Computed values

Task: estimate the GGA-PBEsol result for orthorhombic PtSi (Pnma).
Answer: average volume per atom 14.9 Å³ per atom
Experiment gives it a volume of 14.79 Å³/atom (diffraction).